## cubic LiPb2ReO6 (Fm-3m, No. 225)
PBEsol results
mean atomic volume: 12 Å3/atom

## NiAs-type magnesium telluride (P63/mmc, No. 194), biaxially strained by +2% in the (10-10) plane, cell otherwise fixed
HSE06@PBE results
computed Eg (direct): 2.651 eV
experimental value: unstrained MgTe (F-43m): band gap = 3.6 eV

## niobium(IV) selenide, two-dimensional crystal
PBEsol results
average DOS within approximately ±0.2 eV of the Fermi level: 0.885 states/eV per atom

## tetragonal Sr2ZrRuO6 (P4/mmm, No. 123), -0.5% [001] uniaxial strain
PBEsol results
DOS spin polarization near EF: -0.15 %
uniaxial stress σ (positive in tension): -1.477 GPa

## monoclinic HfTaSe4 (P2/m, No. 10), biaxially strained by +2.4% in the (100) plane, cell otherwise fixed
PBE+D3(BJ) results
mean NN distance: 2.629 angstrom
shortest Se–neighbor distance in the first coordination shell: 2.617 angstrom
distance from selenium to the furthest atom in its first coordination sphere: 2.679 angstrom

## hexagonal Ni7Al2Pb2 (P-6m2, No. 187)
PBEsol results
mean atomic volume: 14 Å3/atom

## δ-niobium mononitride
PBE results
average DOS within approximately ±0.2 eV of the Fermi level: 0.476 states/eV per atom

## orthorhombic InGa2As3 (Imm2, No. 44)
PBEsol results
mean atomic volume: 24 Å3/atom

## monoclinic MgZnSe2 (Cm, No. 8), -1.2% [001] uniaxial strain
PBEsol results
mean atomic volume: 24 Å3/atom

## cubic NaSrNbBiO6 (F-43m, No. 216)
r2SCAN results
formation energy: -2.3 eV/atom

## triclinic Ag2MgHgAs2S6 (P1, No. 1), -1.5% [100] uniaxial strain
PBEsol results
computed Eg (direct): 1.323 eV

## cubic lanthanum monoarsenide (F-43m, No. 216), pressurized to 1 GPa
r2SCAN results
remark: doubtful: it includes the strain energy of another functional's geometry
ΔH relative to the NaCl-type structure: 563.9 meV atom⁻¹

## orthorhombic YHf2Zr (Pmm2, No. 25), +3.6% [001] uniaxial strain
PET-MAD-S 1.6 (machine-learned potential) results
energy relative to the unstrained structure: 10.60 meV atom⁻¹
uniaxial stress σ (positive in tension): 3.617 GPa

## orthorhombic Mo3ReSe8 (Pmm2, No. 25), fixed Mo3ReS8 cell
TPSS results
average DOS within approximately ±0.4 eV of the Fermi level: 0.226 states/eV per atom

## Cu2ZnSnO4 (P-3m1)
PBE results
mean atomic volume: 14 Å3/atom

## tetragonal VTaO4 (I-4m2, No. 119), under biaxial strain of -1% in the (110) plane
PBE results
computed E_gap: 0.0 eV

## monoclinic NiFe (C2/m, No. 12)
PBE results
mean atomic volume: 11 Å3/atom
experimental value: NiFe (P4/mmm): volume = 11.49 Å³/atom (diffraction)

## sperrylite (platinum diarsenide)
HSE06+D3(BJ)-ATM results
computed Eg (direct): 1.550 eV

## monoclinic Ga2Al4PAs5 (Cm, No. 8)
GW (G₀W₀@PBE) results
computed Eg (direct): 1.809 eV

## rhombohedral Sn5Si9 (R3m, No. 160), +1.2% [11-20] uniaxial strain
PET-OMAD-S (machine-learned potential) results
energy relative to the unstrained structure: 0.874 meV atom⁻¹
uniaxial stress σ (positive in tension): 0.954 GPa

## trigonal GaBNP (P3m1, No. 156)
PBE results
mean atomic volume: 12 Å3/atom

## rhombohedral In4AlP5 (R3m, No. 160)
r2SCAN results
mean atomic volume: 25 Å3/atom

## HfTi2VSi4 (Pmm2), at 8 GPa
TPSS results
average DOS within approximately ±0.2 eV of the Fermi level: 0.524 states/eV per atom

## monoclinic MgCdZn4O6 (P2/m, No. 10), under biaxial strain of +1.6% in the (001) plane
PBEsol results
mean atomic volume: 10 Å3/atom